- Ni₇Ti in P6̄m2, No. 187: HSE06 calculated band gap 0.00 eV
- Mn23C6 in Fm-3m: PBEsol (remark: doubtful) density of states within about 0.4 eV of the Fermi level 1.107 states/eV per atom, spin polarisation near the Fermi level 7.10 %, largest spin moment on one atom 1.833 μB
- Ge₃Pb₆C in R3m, No. 160: r²SCAN density 7.839 g/cm³, mean distance to the nearest neighbour 2.584 Å, lattice constant a 4.390 Å, lattice constant c 56.10 Å, mean distance from the Pb site to its first shell of neighbours 2.785 Å
- CrMn2I6 in C2/m, -0.5% biaxial strain in the (001) plane: BEEF-vdW net moment 1.56 μB per atom
- TlMnF3 in Pm-3m: EV93 largest spin moment on one atom 4.549 μB [expt.: ordered moment 4.9 μB (cubic perovskite, for Mn, 4.2 K, neutron diffraction)]
- hcp Pd in P6₃/mmc, No. 194: AM05 calculated band gap 0.00 eV [expt.: Pd (phase not stated): band gap 0 eV (a metal, no gap)]
- Al₂In₂STe₃ in P3m1, No. 156, +2% biaxial strain in the (0001) plane: N12 calculated smallest direct gap 0.429 eV
- RbBrCl₂ in R3̄m, No. 166, +1% biaxial strain in the (0001) plane: evGW@r2SCAN calculated band gap 6.18 eV
- Ga₂B₃N₃P₂ in I4̄m2, No. 119: PBEsol lattice constant a 2.889 Å, lattice constant c 23.97 Å, density 4.578 g/cm³, mean distance to the nearest neighbour 1.779 Å, shortest distance from B to its first shell of neighbours 1.659 Å, longest distance from B to its first shell of neighbours 1.870 Å
- NbVZr2Ti4As4 in Amm2: HSE06 calculated band gap 0.00 eV
- Ta₂O₅ in Cmmm, No. 65, +1.8% shear strain between [001] and [100]: r2SCAN+rVV10 calculated smallest direct gap 3.284 eV [expt.: unstrained Ta2O5 (Amm2): band gap 4.0 eV (powder, diffuse reflectance)]
- C2H8CoN2O4Te2 in P21/c, at 8 GPa: rVV10 (remark: doubtful) volume 10.4 Å³ per atom